First-principles data

When the (11-20) surface of Cd2AsCl (P3m1) (6.8 Å film) is calculated with DFT-PBE, the ionization potential is 5.27 eV.

When Ti2CO2 (100) (I-4m2, no. 119) (8.2 Å thick) is calculated with DFT (LDA) (remark: doubtful: it includes the strain energy of another functional's geometry), the surface energy is 1.52 J/m².

We ran DFT-PBEsol on SiCO4 (C2221, no. 20) and found that its lowest optical phonon at the zone centre (negative if imaginary) is 107.2 cm⁻¹ and its mean electronic relative permittivity is 2.780.

We ran non-SCC DFTB (tight binding) on SiC (10-10) (P63/mmc, no. 194) (7.4 Å thick) and found that its surface energy is 1.46 J/m². In the lab, SiC (phase not stated) shows a mean surface energy of 2.8 J/m² (ceramic).

We ran MACE-MPA-0 (machine-learned potential) on tetragonal perovskite BaPbO3 and found that its volume is 16.4 Å³ per atom. Measurements on BaPbO3 (C2/m) find a volume of 15.47 Å³/atom (diffraction).

We ran DFT-HSE06 on a sheet of HfSSe (P3m1, no. 156) (1-layer-thick film) and found that its calculated band gap is 1.45 eV.

We ran rev-vdW-DF2 on Sn2Pt2S3Se5 (Pm) (remark: doubtful: it includes the strain energy of another functional's geometry) and found that its formation energy is -0.41 eV per atom.

When a sheet of MgSnIBr5 is calculated with DFT (LDA) (remark: doubtful: it includes the strain energy of another functional's geometry), the energy of mixing from MgSnBr6 and MgSnI6 as such sheets is 2.061 meV/atom.

When a sheet of ordered In0.25Ga0.75Se (P21/m, no. 11) (1-layer-thick film) is calculated with PBE+D3(BJ), the formation energy is -0.47 eV per atom.

When a sheet of TaVO5 (P21/m) (1 layer) is calculated with PBE+D3(BJ), the ionization potential is 8.62 eV.

When a (001)-oriented surface of manganese selenide MnSe2 (Pa-3, no. 205) (11.6 Å thick) is calculated with DFT (LDA) (remark: not the ground state; doubtful: it includes the strain energy of another functional's geometry), the surface energy is 0.96 J/m².

When a (010)-oriented surface of indium gallium phosphide InGa2P3 (Imm2, no. 44) (17.7 Å thick) is calculated with DFT-PBEsol, the ionization potential is 5.25 eV.

We ran DFT-PBE on bismuth substituting for germanium (Bi_Ge) (site 1 of 3) in SnGe3Si2N8 (Pm, no. 6) (substitution level 1/6) (remark: doubtful) and found that its net spin moment of the cell is 0.333 μB and its largest spin moment on one atom is 0.045 μB.

We ran DFT-PBEsol on the (101) surface of phi-AgIn2 (I4/mcm) (4.3 Å film) and found that its mean distance to the nearest neighbour is 2.835 Å, its distance between the film's outermost nuclei is 3.080 Å and its shortest distance between two atoms is 2.822 Å.

We ran DFT-PBEsol on chromium substituting for tungsten (Cr_W) in tetragonal WSi2 (I4/mmm, no. 139) (substitution level 1/9) and found that its density of states within about 0.4 eV of the Fermi level is 0.143 states/eV per atom.

When the tungsten molybdenum silicide WMo2Si6 (C222, no. 21) is calculated with DFT (LDA) (remark: without LO-TO splitting), the highest zone-center phonon frequency is 423 cm⁻¹.